## ordered Sn0.75Ge0.25O2 (space group P2), uniaxial [010] strain of +2%, laterally clamped
DFT-PBE results
mean electron effective mass: 0.11 m_e

## NaMg4LaAs4 (space group P2/m)
PET-OMat-S+D3(BJ) (machine-learned potential) results
lowest optical phonon at the zone centre (negative if imaginary): 81.19 cm⁻¹

## HfWO5 (space group Pmn21), +2% (010) biaxial strain
DFT-PBE results
hole mass (harmonic mean over directions): 3.334 m_e
energy relative to the unstrained cell: 12.13 meV/atom
mean in-plane stress, positive in tension: 6.445 GPa

## AuGaAl (space group F-43m), fixed CuGaAl cell
optB86b-vdW results
computed band gap: 0.00 eV

## Ag2TaNbO6 (space group P4/m)
DFT-PBE results
volume: 12.5 Å³/atom

## CoFe (space group Cmmm)
EAM (force field) results
elastic Debye temperature: 425.8 K

## rhombohedral Al4C3 (space group R-3m), +3% biaxial strain in the (0001) plane
DFT-HSE06 results
computed band gap: 2.08 eV
observed: unstrained Al4C3 (R-3m): band gap = 2.3 eV (single crystal, optical absorption)

## CuNi3In2 (space group P-6m2)
DFT-PBEsol results
density of states within about 0.2 eV of the Fermi level: 0.496 states/eV per atom

## α-quartz SiO2 (space group P3221)
DFT-PBEsol results
bulk modulus: 30 GPa
observed: bulk modulus = 39 GPa (quartz, 298 K)

## TaNi3 (space group Pmmn)
DFT-PBE results
volume: 12.4 Å³/atom
observed: volume = 12.22 Å³/atom (diffraction)

## HfTiZr2O8 (space group I-42m)
TASK results
mean electron effective mass: 3.23 m_e

## Ni2GaAs (space group Pmc21), -1% biaxial strain in the (001) plane
MACE-MPA-0 (machine-learned potential) results
volume: 13.7 Å³/atom